DFT results

When monoclinic Nb₃Se₅Cl₇ (space group P2₁/m) is calculated with r²SCAN, the energy of formation is -1.2 eV per atom.
We ran r²SCAN+rVV10, corrected for spin-orbit coupling on zincblende silver(I) iodide and found that its energy of formation is -0.2 eV per atom. Experiment gives it a formation enthalpy of -14.91 kcal/mol (zinc blende (γ)).
When tetragonal RhTi (space group P4/mmm) is calculated with BLYP, the energy of formation is -0.8 eV per atom. When RhTi (phase not stated) is measured, the formation enthalpy is -143 kJ/mol (calorimetry at 1400 K, high-temperature mixing calorimetry).
When Co2TiSi (space group Fm-3m) is calculated with r²SCAN+D3, the energy of formation is -0.7 eV per atom. Experimentally, it has a formation enthalpy of -245.6 kJ/mol (powder, 298 K, high-temperature direct synthesis calorimetry).
We ran r²SCAN-L on 3C-SiC (space group F-43m) and found that its energy of formation is -0.2 eV per atom. Experimentally, it has a formation enthalpy of -65.3 kJ/mol (β, cubic, 298 K).
When kieserite-type FeSO₄·H₂O is calculated with PBE+D3 (remark: D3 may have made this false), the energy of formation is -1.2 eV per atom. Experiment gives it a formation enthalpy of -1243 kJ/mol for FeH2SO5 (298.15 K, compiled experimental value).
When antifluorite magnesium germanide is calculated with PET-OMat (a learned potential that was trained on PBE), at its own relaxed structure and not DFT's, the energy of formation is -0.3 eV per atom. Measurements on it find a formation enthalpy of -115 kJ/mol.
When hexagonal Ga₃Nd₃Ge₂O₁₀S₃ (space group P-62c) is calculated with r²SCAN, the energy of formation is -2.4 eV per atom.
When triclinic silver dimolybdate is calculated with B3LYP (remark: it relaxed far from the starting structure), the energy of formation is -1.6 eV per atom.
We ran LAK on cubic Laves phase ytterbium dialuminide and found that its energy of formation is -0.5 eV per atom.
We ran r²SCAN+rVV10 on triclinic tungsten oxide tetrafluoride (space group P-1) and found that its energy of formation is -2.8 eV per atom. In experiments on WOF4 (C2/m), the formation enthalpy is -1394.4 kJ/mol (298.15 K).
When chalcopyrite silver aluminium sulfide is calculated with HSE, the energy of formation is -0.9 eV per atom.
We ran MACE-MPA-0 (a learned potential that was trained on PBE), at its own relaxed structure and not DFT's on orthorhombic antimony(III) fluoride (space group Ama2) and found that its energy of formation is -2.3 eV per atom. When SbF3 (Ama2) is measured, the formation enthalpy is -915.5 kJ/mol, or -2.372 eV/atom (orthorhombic, 298 K).
When B2 LuIr (space group Pm-3m) is calculated with BLYP, the energy of formation is -1.1 eV per atom. Experiment gives it a formation enthalpy of -171 kJ/mol (298 K, high temperature calorimetry).
When NiAs-type SnPt (space group P6₃/mmc) is calculated with PET-OMATPES (a learned potential that was trained on r²SCAN), at its own relaxed structure and not DFT's, the energy of formation is -0.6 eV per atom. As measured, it has a formation enthalpy of -117.2 kJ/mol (298 K, direct calorimetry).
We ran SCAN on PtCu3 (space group Pm-3m) and found that its energy of formation is -0.2 eV per atom. As measured, it has a formation enthalpy of -0.112 eV per atom.
We ran optB88-vdW on argyrodite-type Ag₈SiS₆ (space group Pna2₁) (remark: it relaxed far from the starting structure) and found that its energy of formation is -0.2 eV per atom.
We ran RPBE on hexagonal diiron phosphide (space group P-62m) and found that its energy of formation is -0.4 eV per atom. Experiment gives it a formation enthalpy of -160.3 kJ/mol (298 K, relative to white phosphorus).
When orthorhombic La4310 (space group Cmce) is calculated with HSEsol, the energy of formation is -2.7 eV per atom.
We ran r²SCAN on chalcopyrite manganese germanium diarsenide and found that its energy of formation is -0.2 eV per atom.
When CsCl-type thallium(I) iodide is calculated with DFT-LDA, the energy of formation is -0.5 eV per atom. As measured, TlI (Cmcm) has a formation enthalpy of -123.8 kJ/mol (298 K).
We ran vdW-DF3-opt2 on cohenite (iron carbide) and found that its energy of formation is 0.0 eV per atom. As measured, it has a formation enthalpy of 25.1 kJ/mol (298 K).
We ran HSE06, corrected for spin-orbit coupling on KTP-type thallium titanyl phosphate and found that its energy of formation is -2.4 eV per atom.
We ran B3LYP on BaMnF4 (space group Cmc21) and found that its energy of formation is -3.6 eV per atom.